Calculated properties

hybrid DFT (HSE06) gives LiBiS2 (P3m1) a calculated band gap of 2.24 eV. HSE06+D3 predicts that Li2SrSiTe4 (I-42m, tetragonal) has a calculated band gap of 1.11 eV. hybrid DFT (HSE06) predicts that Al2GeTe (P-4m2, tetragonal) has a calculated band gap of 0.99 eV. hybrid DFT (HSE06) predicts that ordered In0.125Al0.875N (Cm, monoclinic) has a calculated band gap of 4.57 eV. r2SCAN+rVV10 predicts that CsBiO2 (C2/c, monoclinic) has a calculated band gap of 2.65 eV. TASK gives ThNb2WO10 (Cmm2, orthorhombic) a calculated band gap of 2.11 eV. hybrid DFT (HSE06) gives K5(O2)Br3 (P4/mbm) a calculated band gap of 3.28 eV. Experimentally, WTe2 (1T' monolayer, Pmn21) has a band gap of 0.06 eV (monolayer, film, doped, ARPES). hybrid DFT (HSE06) gives 2H-tungsten ditelluride a calculated band gap of 1.41 eV. hybrid DFT (HSE06) predicts that HgGaAlSiAs4 (I-4, tetragonal) has a calculated band gap of 1.07 eV. hybrid DFT (HSE06) predicts that ordered Li3Sn0.5Ge0.5Sb3Te7 (R3, rhombohedral) has a calculated band gap of 0.95 eV. hybrid DFT (HSE06) predicts that CuAu2NbTe4 (P-42m, tetragonal) has a calculated band gap of 1.30 eV. DFT (r2SCAN) predicts that In6Sn5 (I4/mmm, tetragonal) has a calculated band gap of 0.00 eV.